{"compound": "Zr2TlN MAX phase", "method": "r2SCAN+rVV10", "formation energy per atom [eV atom⁻¹]": -1.17}
{"compound": "NiFe2As2Te4", "space_group": "#14", "system": "no spin", "method": "r2SCAN+rVV10", "formation energy per atom [eV atom⁻¹]": -0.12}
{"compound": "ZrTiAs", "space_group": "P4/nmm", "method": "PBE", "formation energy per atom [eV atom⁻¹]": -0.99}
{"compound": "Ba2OSe", "space_group": "#129", "method": "r²SCAN", "formation energy per atom [eV atom⁻¹]": -2.55}
{"compound": "Pd3Tl", "space_group": "Fm-3m", "method": "r²SCAN", "formation energy per atom [eV atom⁻¹]": -0.21}
{"compound": "LiCdPO4", "space_group": "#82", "method": "r2SCAN+rVV10", "formation energy per atom [eV atom⁻¹]": -2.23}
{"compound": "BaMgAg2", "space_group": "#63", "method": "r²SCAN", "formation energy per atom [eV atom⁻¹]": -0.24}
{"compound": "WTeSe", "space_group": "#164", "method": "r2SCAN+D4", "formation energy per atom [eV atom⁻¹]": -0.32}
{"compound": "Mg3HgTe4", "space_group": "#215", "method": "r2SCAN+rVV10", "formation energy per atom [eV atom⁻¹]": -0.73}
{"compound": "Na4TeI2", "space_group": "#166", "method": "r2SCAN+rVV10", "formation energy per atom [eV atom⁻¹]": -1.24}
{"compound": "Pd6Bi2As", "space_group": "#189", "method": "r²SCAN", "formation energy per atom [eV atom⁻¹]": -0.26}
{"compound": "K3VO4", "space_group": "Pnma", "method": "r²SCAN", "formation energy per atom [eV atom⁻¹]": -2.37}
{"compound": "TiNb4NiSn2", "space_group": "#140", "method": "r²SCAN", "formation energy per atom [eV atom⁻¹]": -0.26}
{"compound": "LaIrP", "space_group": "#198", "method": "r²SCAN", "formation energy per atom [eV atom⁻¹]": -1.36}
{"compound": "ErNi2B2", "space_group": "#15", "method": "r²SCAN", "formation energy per atom [eV atom⁻¹]": -0.62}
{"compound": "Ca2Pd3Ge", "space_group": "#166", "method": "r²SCAN", "formation energy per atom [eV atom⁻¹]": -0.81}
{"compound": "NpAl2", "space_group": "#227", "method": "r²SCAN", "formation energy per atom [eV atom⁻¹]": -0.44}
{"compound": "ScZrF7", "space_group": "#102", "method": "r²SCAN", "formation energy per atom [eV atom⁻¹]": -4.12}
{"compound": "potassium tetrachloroplatinate", "space_group": "#123", "method": "r2SCAN+rVV10", "formation energy per atom [eV atom⁻¹]": -1.61, "measured": "formation enthalpy -1054.4 kJ/mol (298 K)"}
{"compound": "Ba4SbI5", "space_group": "Immm", "method": "r2SCAN+rVV10", "formation energy per atom [eV atom⁻¹]": -1.89}
{"compound": "ThCr2Si2-type PrCo2Si2", "space_group": "I4/mmm", "method": "r²SCAN", "formation energy per atom [eV atom⁻¹]": -0.67}
{"compound": "wurtzite aluminum antimonide", "space_group": "#186", "method": "r²SCAN", "formation energy per atom [eV atom⁻¹]": -0.26, "measured": "AlSb (zincblende, F-43m): formation enthalpy -50.4 kJ/mol (298.15 K)"}
{"compound": "RbTlF2", "space_group": "#129", "method": "r2SCAN+rVV10", "formation energy per atom [eV atom⁻¹]": -2.35}
{"compound": "LaPd2P2", "space_group": "#139", "method": "r²SCAN", "formation energy per atom [eV atom⁻¹]": -1.09}
{"compound": "Ca2ZnBi2", "space_group": "#36", "method": "r2SCAN+rVV10", "formation energy per atom [eV atom⁻¹]": -0.79}
{"compound": "gold monoselenide", "space_group": "#69", "method": "r2SCAN+D4", "formation energy per atom [eV atom⁻¹]": -0.10, "measured": "AuSe (C2/m): formation enthalpy -7.95 kJ/mol (powder, 298.15 K, Knudsen effusion vapour pressure)"}
{"compound": "Sr2TaSbO6", "space_group": "#146", "method": "r²SCAN", "formation energy per atom [eV atom⁻¹]": -2.74}
{"compound": "Ca2BeGe2O7", "space_group": "P-421m", "method": "r²SCAN", "formation energy per atom [eV atom⁻¹]": -2.61}
{"compound": "CaLuPd2", "space_group": "#123", "method": "r²SCAN", "formation energy per atom [eV atom⁻¹]": -0.83}
{"compound": "Zr2Pt2GaSb", "space_group": "P-4m2", "method": "r²SCAN", "formation energy per atom [eV atom⁻¹]": -1.12}
{"compound": "La2Sb", "space_group": "I4/mmm", "method": "r2SCAN+rVV10", "formation energy per atom [eV atom⁻¹]": -1.09, "measured": "formation enthalpy -293.8 kJ/mol (300 K, direct-reaction isoperibol calorimetry)"}
{"compound": "α-germanium selenide", "space_group": "#62", "method": "r2SCAN+D4", "formation energy per atom [eV atom⁻¹]": -0.22, "measured": "formation enthalpy -0.26066 eV/atom (298.15 K)"}